Simulation summary

crystal	symmetry	system	theory	remark	result	lab value
Ga	Cmce	(001) slab, 13.4 Å thick	RPBE	doubtful: it includes the strain energy of another functional's geometry	surface energy σ 0.43 J/m²	Ga (Cmce): mean surface energy 0.77 J/m² (293 K)
Sc5GaN6	P-3m1	Ti incorporated on the Sc sublattice (site 3 of 3), 1 out of 20	r²SCAN	doubtful	substitutional energy 0.32 eV	-
baddeleyite-type HfO2	-	(001) slab, 10.3 Å thick	GGA-PBE	-	electron affinity (EA) 3.45 eV	HfO2 (phase not stated): electron affinity 2.7 eV
Cu2O	Pn-3m	-	vdW-DF2	-	theoretical smallest direct gap 0.437 eV	band gap 2.1 eV (direct)
ordered TiGe0.5Si1.5	P2/c	(001) slab, 4.3 Å thick	GGA-PBEsol	-	average nearest-neighbor distance 2.492 Å; separation of the film's two opposite outermost atomic planes 2.519 Å; minimum distance between any two atoms 2.426 Å	-
zinc-blende AlSb	-	-	GGA-PBE	-	m_h* (harmonic average over directions) 0.180 mₑ	hole mass 0.4 m_e
ordered W0.75Mo0.25STe	Pm	-	GW (G0W0@PBE)	-	theoretical band gap 0.85 eV	-
YScIn2N4	C2/m	-	GGA-PBE	-	theoretical smallest direct gap 1.960 eV	-
CuGaSeTe	Cc	(010) surface, 12.3 Å film	GGA-PBE	-	electron affinity (EA) 3.95 eV	-
KSnAs	P63mc	-	LDA	-	theoretical band gap 0.25 eV	band gap 0.65 eV (powder, diffuse reflectance)
Ge2N2O	Cmc21	(010) surface, 11.6 Å film	MACE-MPA-0+D3(BJ) (machine-learned potential)	-	surface energy σ 1.68 J/m²	-
B2 RuAl	Pm-3m	(110) slab, 6.3 Å thick	revPBE	-	mean density of states in a window of roughly ±0.2 eV centred on E_F 0.887 states/eV per atom	-
PdTeSe	P3m1	neutral Pd-site vacancy, 27-atom host supercell, chemical potentials taken from the elemental phases	LDA	-	formation enthalpy 1.65 eV	-
B3N2P	P3m1	-	MS2	doubtful: it includes the strain energy of another functional's geometry	E_form -0.51 eV/atom	-
rock-salt LiCl	Fm-3m	(001) surface, 15.4 Å film	r²SCAN+D3(BJ)	-	ionisation energy 7.42 eV	-
Zr6CuBi2	P-62m	Hf incorporated on the Zr sublattice (11-fold site), dopant: Hf, 5.56%	PW91	-	mean density of states in a window of roughly ±0.4 eV centred on E_F 0.819 states/eV per atom	-
Fe2Co3	C2/m	(001) slab, 4.0 Å thick	GGA-PBEsol	-	surface energy σ 2.94 J/m²	-
alpha-cristobalite GeO2	P41212	(001) slab, 9.1 Å thick	revPBE	doubtful: it includes the strain energy of another functional's geometry	surface energy σ 1.30 J/m²	-
MnAu2	I4/mmm	-	GGA-PBEsol	-	net magnetic moment μ 1.32 μ_B/atom	saturation moment per atom 1.16 μB (in a saturating field, field-induced ferromagnetic state, above 20 kOe)
KPb2	Fd-3m	-	vdW-DF-cx	doubtful: the k-mesh, or the interpolation on it, may be too coarse	mean density of states in a window of roughly ±0.4 eV centred on E_F 0.394 states/eV per atom	-
Nb2SnWS4Se4	Pmm2	-	PBE+D3(BJ)	-	theoretical band gap 0.00 eV	-
PbSnTe2	P4/mmm	(110) slab, 9.5 Å thick	HSE	-	electron affinity (EA) 3.67 eV	-
tetragonal Heusler FeRh2Sb	-	(100) slab, 8.1 Å thick	GGA-PBE	-	surface energy σ 1.46 J/m²	-
CdAl2Se4	I41/amd	Ag incorporated on the Cd sublattice, 1 out of 4	LDA	-	substitutional energy 1.39 eV	-